At the PBE level, BaSrHfNbO6 (F-43m) shows a volume per atom of 14.1 Å³ per atom.
At the PBE level, Fe$_{3}$Co$_{2}$Pt (Imma) shows a volume per atom of 12.4 Å³ per atom.
According to PBE, NbWSi$_{4}$ (Amm2) has a volume per atom of 14.5 Å³ per atom.
At the SevenNet-l3i5 (machine-learned potential) level, K$_{3}$AuH$_{4}$O$_{4}$ (Imm2) shows a volume per atom of 14.1 Å³ per atom.
Measurements on LiMnO2 (Pmmn) at ambient pressure find a volume of 9.23 Å³/atom (diffraction). According to CHGNet 0.3.0 (machine-learned potential), LiMnO$_{2}$ (P2/c) (at a pressure of 4 GPa) has a volume per atom of 9.2 Å³ per atom.
According to r2SCAN+rVV10, SnSi$_{11}$ (C2) has a volume per atom of 21.0 Å³ per atom.
At the PBEsol level, V$_{4}$CN$_{3}$ (Pm-3m) (at a pressure of 7.5 GPa) shows a volume per atom of 8.3 Å³ per atom.
According to r2SCAN, Sr$_{3}$SiS (P3m1) (at a pressure of 2 GPa) has a volume per atom of 31.2 Å³ per atom.
According to PET-MAD-S 1.6 (machine-learned potential), Ge9C (Cm) (+1.5% biaxial strain in the (010) plane) has a volume per atom of 20.7 Å³ per atom.
According to PET-OMat-S (machine-learned potential), WTa$_{7}$ (P2/m) has a volume per atom of 18.0 Å³ per atom.
According to r2SCAN, NaMgGaO₃ (C2/c, #15) has a volume per atom of 11.6 Å³ per atom.
According to MACE-MPA-0+D3(BJ) (machine-learned potential), Ga3Al2AsSb4 (Cm) (-1% biaxial strain in the (001) plane) has a volume per atom of 27.2 Å³ per atom.